DFT results

Compound & Space group & System & experiment & Theory & Remark & Result \\
\hline
Mg1 O2 Zn1 & Cm & +4.5% uniaxial strain along [010] & - & r²SCAN+rVV10 & - & electron effective mass m* 0.28 m0 \\
MgZn5O6 & P3m1 & -2% biaxial strain in the (0001) plane & - & PBEsol & - & volume per atom 11.6 Å^3/atom \\
Cu1 Ga1 Si1 & P$\bar{4}$3m & - & - & r2SCAN & - & electronic density of states near the Fermi level (within about 0.4 eV) 0.252 states/eV per atom \\
AlB3N4 & Pm & -2% uniaxial strain along [100] & - & GLLB-SC & - & electron effective mass m* 0.64 m0 \\
B20 CoSi & P213 & - & highest zone-centre phonon 420 cm⁻¹ (single crystal, infrared reflectivity) & PET-OMAD-S (machine-learned potential) & without LO-TO splitting & highest Γ-point phonon frequency 435 cm⁻¹ \\
Al5 Ta3 & Pmmm & -2% biaxial strain in the (001) plane & - & PET-OMat-S (machine-learned potential) & - & elastic strain energy 8.861 meV per atom; ⟨σ$_∥$⟩ (tension positive) -4.579 GPa \\
scheelite SrWO$_4$ & - & -1.5% biaxial strain in the (001) plane & - & PET-OMAD-S (machine-learned potential) & - & elastic strain energy 3.026 meV per atom; ⟨σ$_∥$⟩ (tension positive) -2.310 GPa \\
tetragonal BaTiO$_3$ & P4mm & - & highest zone-centre phonon 515 cm⁻¹ (single crystal, Raman) & PBEsol & without LO-TO splitting & highest Γ-point phonon frequency 524 cm⁻¹ \\
C1 Hf1 N1 Nb1 & P4/mmm & - & - & PBEsol & without LO-TO splitting & highest Γ-point phonon frequency 598 cm⁻¹ \\
C1 Hf4 N1 & P2/c & - & - & SevenNet-0 (machine-learned potential) & without LO-TO splitting & highest Γ-point phonon frequency 567 cm⁻¹ \\
Ti3SiO8 & P2/m & -1.2% biaxial strain in the (001) plane & - & PBE & doubtful & electron effective mass m* 0.98 m0 \\
clausthalite (PbSe) & - & -2% uniaxial strain along [111] & - & WC & - & elastic strain energy 1.508 meV per atom; uniaxial stress (+ tensile, − compressive) -0.813 GPa \\
Mo1 S2 Ta1 Te2 & P$\bar{6}$m2 & - & - & r²SCAN+D3(BJ) & - & E$_{form}$ -0.77 eV/atom \\
N2 O1 Ti2 & Cmc2$_1$ & - & - & SevenNet-0 (machine-learned potential) & - & volume per atom 16.5 Å^3/atom \\
Al5 As4 P1 & R3m & - & - & PET-MAD-S 1.6 (machine-learned potential) & - & Debye characteristic temperature from elastic data 404.6 K \\
C2 Hf3 Ni7 & P6$_3$/mmc & - & - & PBE & - & volume per atom 12.0 Å^3/atom \\
Ga4 La2 Ni1 Pd1 & Amm2 & -0.5% uniaxial strain along [010] & - & PBEsol & - & volume per atom 19.9 Å^3/atom \\
Ge1 N8 Si5 & Pm & +2.25% biaxial strain in the (001) plane & - & PBEsol & - & length of lattice vector a 7.851 angstrom; cell parameter along the b axis 3.005 angstrom; cell length c 7.647 angstrom; volumetric mass density 3.483 g cm⁻³; mean NN distance 1.751 angstrom; distance from nitrogen to the closest atom in its first coordination shell 1.722 angstrom \\
HfZr2O6 & C2 & +2.4% uniaxial strain along [100], other dimensions held & - & r²SCAN+rVV10 & - & computed band gap 4.88 eV \\
FeB4 & Pnnm & - & volume 7.28 Å³/atom (diffraction) & LDA & - & volume per atom 6.9 Å^3/atom \\
face-centered cubic Au & - & - & C44 42 GPa (fcc, 298 K), Poisson's ratio 0.44 (fcc), longitudinal speed of sound 3240 m/s (293 K, hard-drawn), transverse speed of sound 1.2 km/s (approximate), Debye temperature 175 K (resistivity, electrical conductivity) & revPBE & - & c$_{44}$ 36.42 GPa; ν$_H$ 0.418; polycrystalline longitudinal sound velocity 2.994 km/s; S-wave velocity of the polycrystalline material 1.123 km/s; Debye characteristic temperature from elastic data 143.2 K \\
O4 Si1 Zr1 & Pmmn & - & O4 Si1 Zr1 (I41/amd): volume 10.95 Å³/atom (diffraction) & LDA & - & volume per atom 9.8 Å^3/atom \\
Hf8 N5 & P$\bar{4}$m2 & +3.6% uniaxial strain along [001] & - & PBEsol & - & computed band gap 0.00 eV \\
Cr2MoO9 & Cmmm & - & - & PET-MAD-S 1.6 (machine-learned potential) & - & frequency of the lowest Γ-point optical mode (negative values denote imaginary frequencies) -569.1 cm⁻¹ \\